DFT results

SrZnBiH (space group P3m1); HSE06; average volume per atom: 22.7 Å³/atom
CaPdAlSi2 (space group I-4m2, tetragonal), (100) slab, 6.1 Å slab; HSE06 (remark: doubtful: it includes the strain energy of another functional's geometry); surface energy per unit area: 1.22 J m⁻²
RbKAg2Te2 (space group P-3m1, trigonal), Pb_{Ag}, on 1 of 8 sublattice sites; r²SCAN+rVV10; energy of substitution: 1.21 eV
Sc2Au3Ag (space group P4mm, tetragonal), (110) slab, 5.0 Å slab; HSEsol; DOS within ~0.2 eV of EF: 0.517 states/eV per atom
MnAu5Al (space group P4/mmm, tetragonal), Re_{Mn}, on 1 of 4 sublattice sites; r²SCAN; DOS within ~0.4 eV of EF: 0.335 states/eV per atom; spin polarization near EF: 3.24 %; maximum atom-resolved spin moment: 4.528 Bohr magnetons
titanium ditelluride (space group P63mc, hexagonal), ultrathin sheet, number of layers: 4; HSE06+D3(BJ) (remark: doubtful: the result may have an error that comes from the set-up or the analysis); electron work function: 4.80 eV [observed: TiTe2 (1T-CdI2 type, P-3m1): work function 5.5 eV ((001) face, very-low-energy electron diffraction)]
Mg3Y3CuSi2 (space group P-62m, hexagonal), (10-10) slab, 6.2 Å slab; HSE06; electron work function: 3.06 eV
ordered CdS0.4Se0.6 (space group R3m, rhombohedral), (11-20) slab, 6.3 Å slab; PET-MAD-S 1.6+D3(BJ) (machine-learned potential); surface energy per unit area: 0.55 J m⁻²
Mo2VSe5Te (space group Cm, monoclinic), ultrathin sheet, number of layers: 2; r²SCAN+D3(BJ); computed band gap: 0.00 eV
NbRh (space group Pmma, orthorhombic), (110) slab, 3.7 Å slab; r²SCAN+rVV10; computed band gap: 0.00 eV [observed: bulk NbRh (phase not stated): band gap 0 eV (a metal, no gap)]
ScPt, (110) film, about 14 Å thick, with Ir for the outermost Pt; GGA-PBEsol; electron work function: 3.91 eV
Y3NiAl3 (space group P-1, triclinic), Au_{Ni}, on 1 of 4 sublattice sites; vdW-DF-cx (remark: doubtful: it includes the strain energy of another functional's geometry); energy of substitution: -0.52 eV